Calculated properties

| Formula | Symmetry | Case | experiment | Theory | Volume [Å³ per atom] |
|---|---|---|---|---|---|
| LiCaN | Pnma | +2% equibiaxial strain in (001) | - | DFT (PBEsol) | 14.3 |
| Zr2Ni | I4/mcm | at p = 6 GPa | Zr2Ni (I4/mcm) at ambient pressure: volume 18.32 Å³/atom (diffraction) | optB88-vdW | 17.4 |
| Y2Se2Te | I-4m2 | at 2 GPa | - | DFT (PBE) | 33.0 |
| ordered Cd0.8Zn0.2Te | Imm2 | -3% equibiaxial strain in (001) | - | Stillinger-Weber (force field) | 31.8 |
| K5NaTe3 | P-62m | - | - | SevenNet-0 (machine-learned potential) | 43.7 |
| ordered Cd0.5Hg0.5Te | P3m1 | at p = 2 GPa | - | MACE-MPA-0+D3(BJ) (machine-learned potential) | 33.6 |
| Li4GeO4 | Cmcm | - | volume 9.60 Å³/atom (diffraction) | rigid-ion Morse (force field) | 9.8 |
| Sn2GePb | P3m1 | uniaxially strained by -1% along [0001] | - | DFT (PBEsol) | 32.7 |